Calculations on EuPO4 (space group P21/c) with DFT-r2SCAN yield a heat of formation of -2.97 eV/atom. As measured, EuPO4 (P21/c) has a formation enthalpy of -1870 kJ/mol, or -3.231 eV/atom (powder, 298 K, oxide melt solution calorimetry).